With r2SCAN meta-GGA, we obtain for orthorhombic Sc2Co2Si(100) (space group Immm) (film 3.8 angstroms in thickness) a calculated band gap of 0.00 eV.
Calculations on tetragonal Ba5AgZn4 (space group P4/mmm) with HISS yield a density of states within about 0.2 eV of the Fermi level of 0.752 states/eV per atom.
Calculations on tetragonal Y2Sc2CSn2(001) (space group I4/mmm) (film 15.5 angstroms in thickness) with DFT (PBEsol) yield a work function of 3.28 eV.
With r2SCAN meta-GGA, we obtain for tetragonal LaAg2Si2(100) (space group I4/mmm) (film 4.3 angstroms in thickness) a surface energy of 1.31 J/m2.
Calculations on the neutral Al vacancy (next to 9 Al and 2 Ru) in orthorhombic RuRhAl12 (space group Amm2) (28-atom host supercell, chemical potentials taken from the elemental phases) with r2SCAN meta-GGA yield a formation energy of 0.99 eV.
With r2SCAN meta-GGA, we obtain for Zn replacing Ag in rhombohedral CsRb2Ag3Bi2 (space group R-3m) (substituted fraction x = 1/12) (remark: doubtful) a substitution energy of 0.76 eV.
With r2SCAN meta-GGA, we obtain for tetragonal TiV2Ag4 (space group I4mm) a volume of 16.7 Å³/atom.
Calculations on orthorhombic YInO3(001) (space group Pnma) (film 10.9 angstroms in thickness) with SG4 (remark: doubtful: it includes the strain energy of another functional's geometry) yield a surface energy of 1.32 J/m2.
With HSE06 hybrid DFT, we obtain for trigonal CsKCd2Sb2(11-20) (space group P-3m1) (film 9.6 angstroms in thickness) a calculated band gap of 1.42 eV.
Calculations on Rb2Se5 (space group C2/m) with PET-OMat-S+D3(BJ) (machine-learned potential) yield a volume of 29.9 Å³/atom. In the lab, Rb2Se5 (P212121) shows a volume of 32.22 Å³/atom (diffraction).
Calculations on orthorhombic Hf2Nb2CN2(010) (space group Imm2) (film 4.5 angstroms in thickness) with DFT (PBEsol) yield a surface energy of 1.95 J/m2.
Calculations on monoclinic ZnIn2SeS3 (space group Cm) with HSE06 hybrid DFT yield a volume of 25.1 Å³/atom.
Calculations on orthorhombic Hf3Ti2In(010) (space group Cmmm) (film 6.6 angstroms in thickness) with DFT-LDA yield a work function of 3.55 eV.
Calculations on Li replacing Hf in rock-salt HfN (6.25% Li substitution) with r2SCAN meta-GGA yield a density of states within about 0.4 eV of the Fermi level of 0.276 states/eV per atom.
With mTASK, we obtain for the neutral Te vacancy in tetragonal Pb2SeTe (space group P4/nmm) (supercell of 32 atoms) a net spin moment of the cell of 0.001 μB and a largest spin moment on one atom of 0.011 μB.
With HSE06 hybrid DFT, we obtain for the neutral Sb vacancy in tetragonal BaPd2SnSb (space group P4/nmm) (supercell of 30 atoms) a density of states within about 0.4 eV of the Fermi level of 0.391 states/eV per atom.
Calculations on trigonal Pb4Sn2Se5Te (space group P3m1) with r2SCAN meta-GGA yield a lattice constant a of 4.372 Å and a lattice constant c of 21.48 Å.
With HISS, we obtain for tetragonal Ga2PSb(110) (space group I-42d) (film 8.2 angstroms in thickness) a calculated smallest direct gap of 2.254 eV.
Calculations on the (110) surface of Ta3Nb4 (space group I4/mmm) (11.6 Å film) with WC yield a work function of 4.35 eV.
Calculations on orthorhombic RbLiO(110) (space group Pnma) (film 9.2 angstroms in thickness) with WC yield an electron affinity of 0.45 eV.
Calculations on ZnSi2O5 (space group Cmcm) with DFT (PBEsol) (remark: without LO-TO splitting) yield a highest zone-center phonon frequency of 902 cm-1.
Calculations on monoclinic Ba4H4Se4I3Br (space group Cm) with PET-OMat-S (machine-learned potential) yield a bulk modulus of 14 GPa.
Calculations on tetragonal Hf4RuZn3 (space group P4/mmm) with DFT (PBEsol) yield a lowest optical phonon at the zone centre (negative if imaginary) of 56.34 cm⁻¹.
Calculations on Ag replacing Rh in cubic Hf2RuRh (space group Fm-3m) (substituted fraction x = 1/8) with HSE06 hybrid DFT yield a substitution energy of 2.32 eV.
With HSE06 hybrid DFT, we obtain for rhombohedral HgInPSe (space group R3m) a volume of 27.3 Å³/atom.
Calculations on rhombohedral Ru2PtAg(11-20) (space group R3m) (film 4.1 angstroms in thickness) with BEEF-vdW yield a density of states within about 0.2 eV of the Fermi level of 1.429 states/eV per atom.
Calculations on a neutral Ag-on-Pd antisite defect in β-Mn-type Pd3Ag2S (supercell of 24 atoms) with BLYP yield a density of states within about 0.4 eV of the Fermi level of 0.330 states/eV per atom.
Calculations on Ag replacing Sn in LiNbO3-type ZnSnO3 (space group R3c) (substituted fraction x = 1/8) with DFT-LDA yield a net spin moment of the cell of 0.999 μB and a largest spin moment on one atom of 0.323 μB.
With r2SCAN+D3(BJ), we obtain for monoclinic AlInB6N6P2 (space group C2) a volume of 22.4 Å³/atom.
Calculations on C substituting for N (site 2 of 7) in Zr2Ti4VN7 (space group Imm2) (7.14% C) with DFT (PBEsol) yield a density of states within about 0.4 eV of the Fermi level of 0.446 states/eV per atom.
Calculations on a sheet of rhombohedral Y2GeCl2 (space group R-3m) (2 layers thick) with DFT-LDA yield an electron affinity of 4.52 eV.
Calculations on As replacing Sn in rutile SnO2 (space group P42/mnm) (substituted fraction x = 1/8) with r2SCAN meta-GGA yield a lattice constant a of 4.745 Å, a lattice constant c of 3.186 Å, a mean distance from the doped site to its 6 nearest neighbours of 1.976 Å and a change in volume per atom of -1.086 %.